Within PBEsol, Cu3 Rb2 S4 (space group Fmmm, #69) is found to have a formation energy of -0.5 eV/atom. HgMg2O3 (space group Cm) was studied in SevenNet-l3i5 (machine-learned potential) (remark: without LO-TO splitting), where its highest zone-center phonon frequency equals 540 cm-1. A15 Nb3Ge (space group Pm-3n, #223) was studied in SCAN, where its density of states within about 0.2 eV of the Fermi level equals 1.322 states/eV per atom. Al3 In1 Mg2 O8 (space group Cm, #8) (at the lattice parameters of Cd2InAl3O8) was studied in PBEsol, where its mean distance to the nearest neighbour equals 1.968 Å and its mean distance from the Mg site to its 4 nearest neighbours equals 2.020 Å. Within PBE, Bi1 Pt1 Sb1 (space group R3, #146) (under biaxial strain of -0.5% in the (0001) plane) is found to have a volume of 25 Å³/atom. Within LDA, a two-dimensional crystal of Cl1 O1 V1 (ε_biax = -2.4% in plane) is found to have a net magnetic moment of 0.7 μB/atom. In experiments on unstrained YNbO4 (C2/c), the volume is 12.22 Å³/atom (diffraction). YNbO4 (space group P21) (-3% biaxial strain in the (001) plane) was studied in r²SCAN, where its volume equals 12 Å³/atom. When unstrained LaAlO3 (Pm-3m) is measured, the volume is 11.08 Å³/atom (diffraction). cubic LaAlO3 (space group Pm-3m) (-4.5% uniaxial strain along [111]) was studied in TPSS, where its volume equals 11 Å³/atom. Within LAK, Nb2C (space group P-3m1) (at 6 GPa) is found to have a density of states within about 0.2 eV of the Fermi level of 0.281 states/eV per atom and a mean Fermi velocity of 3.729 10⁵ m/s. Within MACE-MPA-0 (machine-learned potential), Ge1 Hf1 N8 Si4 (space group I-4, #82) is found to have a formation energy of -0.9 eV/atom. Within MACE-MPA-0 (machine-learned potential), C1 N2 Ti3 (space group Immm, #71) (under biaxial strain of -2.4% in the (010) plane) is found to have a volume of 9 Å³/atom. Within r²SCAN+rVV10, TiRu2IrO8 (space group P2/m) is found to have a density of states within about 0.4 eV of the Fermi level of 0.535 states/eV per atom. Within PBE0, Ge1 O4 Ti1 (space group Cmmm, #65) (at the lattice parameters of GeSiO4) is found to have a calculated smallest direct gap of 3.930 eV. Co1 Ni2 Ru2 Si10 (space group R3m, #160) (at a pressure of 12 GPa) was studied in PBEsol, where its density of states within about 0.4 eV of the Fermi level equals 0.306 states/eV per atom. Al1 Ga3 N2 P2 (space group Cm, #8) was studied in LDA (remark: doubtful: it includes the strain energy of another functional's geometry), where its formation energy equals -0.4 eV/atom. Within PBE, Ta2Se5 (space group Cmmm) (at 1.5 GPa) is found to have a longest distance from Ta to its first shell of neighbours of 2.649 Å and a change in volume of -2.506 %.